DFT-PBEsol predicts that B2 ScAl (Pm-3m, No. 221) has a volume of 19 Å³ per atom.

DFT-PBE gives ScInN2 (R-3m) (-1% biaxial strain in the (0001) plane) a volume of 12 Å³ per atom.

DFT (LDA) gives TaSe2 (P63/mmc) a volume of 20 Å³ per atom. As measured, it has a volume of 21.58 Å³/atom (diffraction).

DFT-PBE gives Cu2MgMn3O8 (R-3m, No. 166) a volume of 10 Å³ per atom.

r2SCAN+rVV10 predicts that GeBi3InTe7 (P3m1) (at 2 GPa) has a volume of 31 Å³ per atom.

DFT (LDA) predicts that TaTi3Si4 (Pmmm, No. 47) has a volume of 14 Å³ per atom.

PET-OMat-S (machine-learned potential) gives D024 HfPt3 (P6_3/mmc, No. 194) a volume of 16 Å³ per atom. In experiments on it, the volume is 15.83 Å³/atom (diffraction).

rSCAN predicts that 3C-SiC (F-43m) (+2% biaxial strain in the (111) plane) has a volume of 11 Å³ per atom. In experiments on unstrained SiC (F-43m), the volume is 10.35 Å³/atom (diffraction).